Simulation summary

- rhombohedral KNbO3 in R3m: r²SCAN calculated VBM–CBM gap 2.58 eV
- MgHfRuPt in F-43m: PBEsol compression modulus 180 GPa
- YTlGeBr6 in P312: LDA (remark: without LO-TO splitting) highest phonon wavenumber at q = 0 (without LO–TO splitting) 205 cm-1
- SrPtP2 in P2/m: PET-OMAD-S (machine-learned potential) cell volume per atom 21.4 A^3/atom
- Mg2BC2 in I4/mmm: PBEsol density of electronic states g(E) within roughly 0.2 eV on either side of the Fermi level 0.191 states/eV per atom
- MgY4Zn2Al in R-3m: HISS density of electronic states g(E) within roughly 0.2 eV on either side of the Fermi level 0.583 states/eV per atom
- MnCu in P4/mmm, cell parameters taken from MnPd: r²SCAN density of electronic states g(E) within roughly 0.4 eV on either side of the Fermi level 0.496 states/eV per atom, highest zone-center phonon frequency of the computed cell 194.8 cm-1, highest spin magnetic moment among all atomic sites 4.238 μB
- AgGaSe2O8 in C2/m, -3% (001) biaxial strain: MACE-MPA-0 (machine-learned potential) cell volume per atom 14.5 A^3/atom
- La3Y3Al2C2 in Fmmm: PET-OMat-S (machine-learned potential) G_H 45.65 GPa, Hill-averaged Young's modulus 110.0 GPa, highest zone-center phonon frequency of the computed cell 442.7 cm-1, isotropic Poisson ratio (VRH) 0.205, speed of sound (longitudinal, polycrystalline) 5.001 km/s, speed of sound (shear waves, polycrystal) 3.048 km/s
- sphalerite zinc selenide, -3% uniaxial deformation along [001]: r2SCAN+D3(BJ)-ATM (remark: without LO-TO splitting) highest phonon wavenumber at q = 0 (without LO–TO splitting) 212 cm-1; vs measured: unstrained ZnSe (zinc blende, F-43m): highest zone-centre phonon = 205 cm⁻¹ (powder, 300 K, Raman scattering)
- Na2CsNbO4 in I-42m: HISS cell volume per atom 17.9 A^3/atom
- TiTaMg2 in P4/mmm: r²SCAN density of electronic states g(E) within roughly 0.2 eV on either side of the Fermi level 0.827 states/eV per atom, mean Fermi speed 3.413 10⁵ m/s, spin polarization P close to the Fermi level 5.56 %, highest spin magnetic moment among all atomic sites 1.118 μB